monoclinic BiO₃Sr by HSE06 → theoretical band gap 1.39 eV
DySbTe₃ (R3m) by HSE06 (remark: 4f levels left out) → theoretical band gap 1.10 eV
wurtzite aluminum nitride by GW (G0W0 from r2SCAN) → theoretical band gap 6.40 eV [expt.: band gap = 6.0 eV (direct)]
Cu₂S₃Si (P2₁/c) by HSE06 → theoretical band gap 2.52 eV [expt.: Cu2S3Si (phase not stated): band gap = 2.56 eV]
Pd₆S (P2₁/c) by r2SCAN → theoretical band gap 0.00 eV
Sc₅Tc (C2/m) by r2SCAN → theoretical band gap 0.00 eV
AsCa₃P₂ (P6̄2m) by TASK → theoretical band gap 0.93 eV
Ba₃In₂O₆ (I4/mmm) by DD-r2SCANH with spin-orbit coupling → theoretical band gap 2.96 eV [expt.: band gap = 2.8 eV (tetragonal, powder)]
CuMgVO4 (Cmcm) by HSE06 → theoretical band gap 2.64 eV
Ge₄HfSc (Amm2) by r2SCAN → theoretical band gap 0.00 eV
KSeTl (P2₁/m) by HSE06 → theoretical band gap 2.04 eV
Ba₂OTe (P4/nmm) by an optimally tuned hybrid with spin-orbit coupling → theoretical band gap 3.19 eV [expt.: optical gap = 3.0 eV (approximate value)]
FeO₆SrTe (C2) by HSE06 → theoretical band gap 2.05 eV
Ca₄Se₅Zn (R3m) by DD-r2SCANH with spin-orbit coupling → theoretical band gap 3.22 eV
BaO₁₁P₂Ta₂ (R3̄c) by HSE06 → theoretical band gap 4.97 eV
CeHf7O16 (P1) by HSE06 → theoretical band gap 3.68 eV
Sr3Fe2O5 (Immm) by HSE06 → theoretical band gap 2.06 eV
Ag₂BaGeTe₄ (I222) by HSEsol → theoretical band gap 0.00 eV
Ca4ZnO5 (I4/m) by HSE06 → theoretical band gap 4.81 eV
Ga₅S₂₁Y₉ (R3) by HSE06 → theoretical band gap 2.63 eV
Li₂SnSrTe₄ (I4̄2m) by HSE06 → theoretical band gap 1.19 eV
HgMgTe₂ (I4̄2d) by HSEsol → theoretical band gap 1.58 eV
Ga₃Ge₂O₁₄Sr₃Ta (P321) by HSE06 → theoretical band gap 5.37 eV
CdMgSe₂ (P4̄m2) by r2SCAN+rVV10 → theoretical band gap 2.04 eV
MoO₆Sr₃ (R3̄) by HSE06 → theoretical band gap 4.01 eV
CaN₂Zn₂ (P3̄m1) by HSE06 → theoretical band gap 1.94 eV [expt.: band gap = 1.98 eV (trigonal, isostructural to CaMg2N2, ceramic, 10 K, photoluminescence)]
NbO₄Ta (C2/m) by HSE06 → theoretical band gap 0.92 eV
AlBiCdTe (R3m) by HSE06+D3 → theoretical band gap 0.88 eV
MgN₂Zr (I4₁/amd) by HSE06 → theoretical band gap 1.59 eV
As₄BeSi₂Zn (I4̄2m) by HSE06 → theoretical band gap 1.15 eV
Ge₃Se₁₄Sm₆ (P3) by HSE06 (remark: 4f levels left out) → theoretical band gap 1.71 eV
ZnInGaTe4 (I-4) by r2SCANh → theoretical band gap 1.93 eV